CaPdIn [P31m, trigonal], neutral H in an interstitial position (H_i), pure-element reservoirs, 27-atom supercell
functional: MS-B86bl
remark: doubtful: it includes the strain energy of another functional's geometry
formation energy E_f: 0.0 eV

RbZnP [P63/mmc, hexagonal], (11-20) face, 6.1 Å thick film
functional: HISS
electron affinity: 2.3 eV

CrPd4Au4 [I4/mmm]
functional: r2SCAN meta-GGA
remark: not the ground state
volume: 16 Å^3/atom

ordered GaP0.875As0.125 [Fmm2, orthorhombic], neutral native P interstitial (P_i), calculated in a cell of 32 atoms
functional: r2SCAN meta-GGA
maximum host-atom displacement Δr_max: 0.723 angstrom

Y4CuIn [P21/m, monoclinic], (010) face, 3.5 Å thick film
functional: HSE06 hybrid DFT
electron affinity: 2.7 eV

ScHfN2 [R-3m], neutral Hf vacancy, 28-atom cell
functional: r2SCAN+rVV10
density of states within about 0.4 eV of the Fermi energy: 0.153 states/eV per atom

AgSbS2 [P2/c]
functional: HSE06 hybrid DFT
volume: 22 Å^3/atom
expt.: AgSbS2 (C2/c): volume 23.17 Å³/atom (diffraction)

LaAgInGa [F-43m], Cd substituting for In, 25% Cd
functional: HSE12
computed highest occupied to lowest unoccupied eigenvalue gap: 0.000 eV
highest spin magnetic moment among all atomic sites: 0.157 μ_B

HfSn3S4Se4 [P3m1, trigonal], neutral vacant Sn site (Va_Sn) (site 2 of 3), pure-element reservoirs, 36-atom supercell
functional: PET-OMat-S+D3(BJ) (machine-learned potential)
formation energy E_f: 3.0 eV

LaAg2Zn2 [I4/mmm], (100) surface, 4.3 Å film
functional: HSE12s
work function Φ: 3.6 eV

Ti4TaAl5 [P2/m, monoclinic], (110) face, 5.2 Å thick film
functional: optB88-vdW
remark: doubtful: it includes the strain energy of another functional's geometry
surface energy γ: 2.1 J/m^2

CsKZnSn [Ama2], neutral Sn vacancy, 32-atom cell
functional: DFT-LDA
computed maximum gap around the Fermi energy: 0.285 eV
computed highest occupied to lowest unoccupied eigenvalue gap: 0.150 eV

gold(II) fluoride [Cmce, orthorhombic], 2D sheet, 1 ML
functional: r2SCAN+D3(BJ)
computed VBM–CBM gap: 0.0 eV

Ti2MnFeRh2Al2 [P-4m2, tetragonal], neutral Mn antisite on the Rh site (Mn_Rh) (site 1 of 2), pure-element reservoirs, 32-atom supercell
functional: DFT (PBEsol)
formation energy E_f: 1.3 eV

Co3Ni2O8 [C2/m, monoclinic]
functional: HSE06 hybrid DFT
remark: doubtful: it includes the strain energy of another functional's geometry
E_form: -1.1 eV/atom

Mg4NbPd5 [P4/mmm, tetragonal]
functional: r2SCAN-L
density of states within about 0.2 eV of the Fermi energy: 0.411 states/eV per atom

dilanthanum trisulfide [C2/m, monoclinic]
functional: HSE06 hybrid DFT
cell length a: 7.375 angstrom
unit-cell parameter b: 12.71 angstrom
lattice parameter c: 7.156 angstrom
mass per unit volume: 3.930 g/cc
average nearest-neighbor distance ⟨dNN⟩: 2.852 angstrom
interaxial angle β in the conventional cell: 109.6 deg
expt.: La2S3 (phase not stated): density 4.911 g/cm³

Sr2ZnPAs [P21/m, monoclinic], (100) face, 21.1 Å thick film
functional: SOGGA
valence band maximum below the vacuum level: 2.9 eV

CsHg2InSe4 [I222, orthorhombic], (010) face, 12.6 Å thick film
functional: SOGGA
electron affinity: 3.9 eV

Sc2PdAu [P4/mmm, tetragonal], (110) face, 7.0 Å thick film
functional: r2SCAN+SOC
density of states within about 0.2 eV of the Fermi energy: 0.685 states/eV per atom

Pd3Ni3In14 [R3m, rhombohedral], Pt dopant on a Ni site (Pt_Ni), 1 out of 6
functional: mBEEF
density of states within about 0.4 eV of the Fermi energy: 0.256 states/eV per atom

NaYSSe [R3m, rhombohedral], (11-20) face, 4.0 Å thick film
functional: HSE06 hybrid DFT
valence band maximum below the vacuum level: 6.2 eV

Zr5RuFe4 [P4/mmm, tetragonal]
functional: DFT (PBEsol)
E_form: -0.3 eV/atom

ordered AlP0.125As0.625Sb0.25 [Cm, monoclinic], neutral vacant As site (Va_As) (site 4 of 5), calculated in a cell of 32 atoms
functional: HSE06 hybrid DFT
remark: doubtful
total spin moment ms of the cell: 0.500 μ_B
highest spin magnetic moment among all atomic sites: 0.065 μ_B